First-principles data

Within RPBE, monoclinic K3CdB5O10 (P2_1/c) (remark: it relaxed far from the starting structure) is found to have a volume of 15.9 A^3/atom. As measured, it has a volume of 13.75 Å³/atom (296 K, diffraction).
Within r2SCAN, rock-salt NaF (Fm-3m) is found to have an E_form of -2.94 eV atom⁻¹. As measured, it has a formation enthalpy of -575.4 kJ/mol (298 K, NIST-JANAF thermochemical tables).
Ca2AlTaO6 (P21/c) (on the r2SCAN+D4 structure) was studied in r2SCAN, where its high-frequency dielectric constant ε∞ equals 4.00.
Within OFR2, alpha-vanadium hemicarbide is found to have an E_form of -0.57 eV atom⁻¹. In the lab, V2C (phase not stated) shows a formation enthalpy of -35.4 kcal/mol, or -0.512 eV/atom (298 K).
Within LDA, monoclinic cadmium tetraphosphide (CdP4) (P2_1/c) is found to have a volume of 19.5 A^3/atom. In experiments on it, the volume is 20.67 Å³/atom (diffraction).
wurtzite ZnO (P63mc) was studied in HSE06, where its calculated smallest direct gap equals 2.49 eV. In the lab, it shows a band gap of 3.3 eV (298 K).
MoPt2-type VPt2 was studied in optB88-vdW, where its volume equals 14.7 A^3/atom. When VPt2 (Immm) is measured, the volume is 14.39 Å³/atom (diffraction).
Within r2SCAN, VMoO5 (P4/n) is found to have a volume of 13.6 A^3/atom. As measured, it has a volume of 13.30 Å³/atom (diffraction).
TbFeO3 (Pnma) was studied in BLYP (remark: 4f moments left out), where its local spin moment on Fe equals 3.54 μB. Measurements on it find an ordered moment of 4.8 μB (for Fe, 1.5 K, neutron diffraction).
Within OFR2, zinc-blende beryllium sulphide (F-43m) is found to have an E_form of -1.13 eV atom⁻¹. As measured, it has a formation enthalpy of -55.8 kcal/mol (298 K).
monoclinic BiCdO2Cl (P2_1/m) was studied in r²SCAN+rVV10, corrected for spin-orbit coupling, where its calculated Eg equals 3.37 eV.
Within PBE+D3, alpha-quartz germanium oxide is found to have a calculated Eg of 3.30 eV. When GeO2 (P3121) is measured, the band gap is 6.6 eV (hexagonal, quartz type).